Calculated properties

formula & space group & case & expt. & functional & remark & result \\
\hline
WSi & Cmmm, orthorhombic & - & - & PET-OMat-S (machine-learned potential) & - & volume 14.6 Å³/atom \\
BaAlSn & P-6m2, hexagonal & - & - & PET-MAD-S 1.6 (machine-learned potential) & - & volume 32.5 Å³/atom \\
GeSb2SeTe3 & - & atomically thin sheet, biaxial strain ε_∥ = +2% & - & optB88-vdW & - & minimum optical phonon frequency ω_min at the Γ point (imaginary modes negative) 25.68 1/cm \\
alpha-PbO2-type SnO2 & Pbcn & - & SnO2 (P42/mnm): shear modulus 98 GPa (polycrystal, ultrasonic), Young's modulus 230 GPa (typical, dense ceramic), Poisson's ratio 0.291 (polycrystal, 293 K), transverse speed of sound 3.75 km/s (polycrystal, ultrasonic); SnO2 (rutile, P42/mnm): longitudinal speed of sound 7.062 km/s (298 K, Hill average from single-crystal constants, ultrasonic pulse) & optB88-vdW & - & Hill shear modulus 67.15 GPa; polycrystalline Young's modulus (Hill) 175.7 GPa; ν (Hill average) 0.308; speed of sound (longitudinal, polycrystalline) 6.055 km/s; polycrystalline transverse sound velocity 3.187 km/s \\
S & P3221 & +1.5% biaxial strain in the (0001) plane & - & r2SCAN+D4 & - & average electron effective mass 0.70 m_e \\
ordered AlP0.25As0.75 & Pmm2, orthorhombic & - & - & DFT-PBEsol & - & polycrystalline transverse sound velocity 3.476 km/s; Debye characteristic temperature from elastic data 409.4 K \\
Mn2GaAl2Si & P4mm & - & - & DFT-PBE & - & net magnetization 0.63 μB per atom \\
zinc-blende ZnS & - & under biaxial strain of -3.6% in the (001) plane & unstrained ZnS (F-43m): highest zone-centre phonon 276.9 cm⁻¹ (inelastic neutron scattering at room temperature) & DFT-PBE & without LO-TO splitting & highest-frequency Γ mode without LO–TO splitting 285 1/cm \\